DFT results

formula; space group; system; experiment; functional; remark; mean atomic volume [Å³ per atom]
tetragonal PdCs2Cl4; P4/mmm, tetragonal; -; volume 36.76 Å³/atom (diffraction); GGA-PBEsol; -; 36.0
orthorhombic ordered Ba0.5Sr0.5ZrO3; Amm2, orthorhombic; +0.8% biaxial strain in the (100) plane; -; rigid-ion Morse (force field); doubtful; 14.8
hexagonal TiLa4CAs4; P-6m2, hexagonal; at 2 GPa; -; GGA-PBEsol; -; 30.1
rhombohedral MnPbI4; R-3m, rhombohedral; -; -; PBE+D3(BJ); -; 36.5
tetragonal CuRu; P4/mmm, tetragonal; -; -; revPBE; -; 13.3
TiNbAl4; Amm2; -; -; r²SCAN; -; 15.8
OsSb2; Pnnm; -; volume 20.95 Å³/atom (diffraction); DFT-LDA; -; 20.7
CoCuIn; P3m1; +0.5% biaxial strain in the (0001) plane; -; MACE-MPA-0 (machine-learned potential); -; 14.5